DFT results

Ta7Mo (Cmmm) | PET-OMat-S (machine-learned potential) | ΔEf -0.04 eV/atom
PbCd3Se3Te (Pmm2), +3% biaxial strain in the (010) plane, other dimensions held | DFT (PBEsol) | strain energy 15.84 meV atom⁻¹ | ⟨σ∥⟩ (tension positive) 2.479 GPa
CaCo2SiP (I4mm) | rSCAN | atomic volume 14.1 Å³/atom
KGaGeSe4 (I-4) | DFT (r2SCAN) (remark: doubtful) | conduction-band effective mass 0.41 m₀
YTiRuAg (P4mm) | hybrid DFT (HSE06) | min. optical phonon freq. at Γ (imag. as negative) 89.80 cm⁻¹
La4Ga2Si3Ge3 (C2) | PET-OMAD-S (machine-learned potential) | min. optical phonon freq. at Γ (imag. as negative) -43.88 cm⁻¹
Na3InP2 (Ibam) | sX-LDA | calculated band gap 1.01 eV; vs observed: Na3InP2 (P21/c): band gap 1.37 eV (powder, UV-Vis reflectance)
Sc4SnN2S (P-6m2) | r2SCAN+SOC | atomic volume 15.7 Å³/atom